rhombohedral Nb3PdS6 (space group R-3)
functional: r²SCAN
volume: 18.5 Å³/atom

rhombohedral Sr2ScBiO6 (space group R-3)
functional: r²SCAN
volume: 13.8 Å³/atom

monoclinic CaLaCuTe3 (space group P21/m)
functional: MACE-MPA-0 (machine-learned potential)
volume: 32.0 Å³/atom

orthorhombic NbFeGe (space group Pnma)
functional: PET-OMat-S (machine-learned potential)
volume: 14.4 Å³/atom

monoclinic YScSe2 (space group Cm)
functional: MACE-MPA-0 (machine-learned potential)
volume: 22.6 Å³/atom

orthorhombic Bi4S2SeTe3 (space group Imm2)
functional: GGA-PBEsol
volume: 29.6 Å³/atom

Cs2InCrI2Cl4 (space group I4/mmm)
functional: HSE
volume: 36.2 Å³/atom

orthorhombic Zr3Co (space group Cmcm)
functional: r²SCAN
volume: 19.8 Å³/atom
measured: volume 19.83 Å³/atom (diffraction)

monoclinic CaBiSbO4 (space group C2/m)
functional: GGA-PBEsol
volume: 16.5 Å³/atom

orthorhombic TiFeH (space group Pmma)
functional: HSE
remark: doubtful: the cells may be in different spin or electronic states, so their differences needn't come from the stated change
volume: 9.2 Å³/atom

NaBC (space group P63/mmc)
functional: GGA-PBEsol
volume: 9.5 Å³/atom

hexagonal TiIrGe (space group P-6m2)
functional: LDA
volume: 14.4 Å³/atom